Simulation summary

Calculations on full-Heusler Mn₂VGa with vdW-DF3-opt2 yield an a of 5.767 Å. When Mn2VGa (Fm-3m) is measured, a = 5.914 Å (polycrystal, powder XRD). With HSE06, we obtain for silver(I) molybdate in Fd3̄m an a of 9.389 Å. In experiments on Ag2MoO4 (Fd-3m), a = 9.28 Å (H1_1 (spinel type), diffraction). Calculations on lead tetraborate in Pmn2₁ with LDA yield an a of 10.744 Å, a cell parameter along the b axis of 4.410 Å and a lattice parameter c of 4.200 Å. As measured, it has a = 10.86, b = 4.463, c = 4.251 Å (293 K, diffraction, on the paper's own axes). Calculations on YGa2 in P6/mmm with rev-vdW-DF2 yield an a of 4.197 Å and a lattice parameter c of 4.075 Å. When YGa2 (P6/mmm) is measured, a = 4.2, c = 4.1 Å.